WAlO4 (space group Cmmm), K-for-W substitution (K_W), 1 in 4 by r2SCAN+rVV10+SOC => electronic DOS in a window of about ±0.4 eV centered on the Fermi energy 0.056 states/eV per atom
LaNiRuGe2 (space group I-4m2) by SevenNet-l3i5 (machine-learned potential) => volume per atom 18.4 A^3/atom
Zr4PtCu (space group P4/mmm), Al-for-Pt substitution (Al_Pt), 1 in 4 by DFT (PBEsol) => electronic DOS in a window of about ±0.4 eV centered on the Fermi energy 0.788 states/eV per atom
Cs2AuMnBr6 (100) (space group I4/mmm), 15.4 Å film by hybrid DFT (HSE06) => ionization potential 6.96 eV
Ge5Te6 (space group C2/m), In-for-Ge substitution (In_Ge) (site 2 of 3), 1 in 15 by r2SCAN+rVV10 => electronic DOS in a window of about ±0.4 eV centered on the Fermi energy 0.410 states/eV per atom
Ba2SrZn2Ga2 (11-20) (space group R-3m), 4.5 Å film by PET-OMat-S (machine-learned potential) => specific surface energy 0.39 J m⁻²
Hf3Rh2CuGaAl2 (010) (space group Amm2), 12.4 Å film by DFT (r2SCAN) => electronic DOS in a window of about ±0.2 eV centered on the Fermi energy 0.527 states/eV per atom
ZrTiO4 (space group Pmma) by hybrid DFT (HSE06) => E_form -3.30 eV atom⁻¹; vs expt.: ZrTiO4 (orthorhombic alpha-PbO2 type, disordered, Pbcn): formation enthalpy -2015 kJ/mol, or -3.481 eV/atom (powder, 298 K, oxide-melt solution calorimetry with tabulated oxide enthalpies)
Cs2RbK2CuSb2 (space group R-3m), Sr-for-Rb substitution (Sr_Rb), 1 in 4 by DFT (r2SCAN) => a-axis lattice constant 6.259 Å, cell length c 28.44 Å, relative change in volume per atom 2.143 %
Ti11PdIr4 (space group C2), middle pair by DFT (r2SCAN) => electronic DOS in a window of about ±0.4 eV centered on the Fermi energy 1.048 states/eV per atom, E(pair) − E(isolated defects) 0.116 eV
beta-Cr2N (space group P-31m), Al substituting for Cr, 1 in 18 by DFT (PBEsol) => electronic DOS in a window of about ±0.4 eV centered on the Fermi energy 0.990 states/eV per atom
FePd2O6 (space group P-31m) by rVV10 => magnetization M 0.22 Bohr magnetons per atom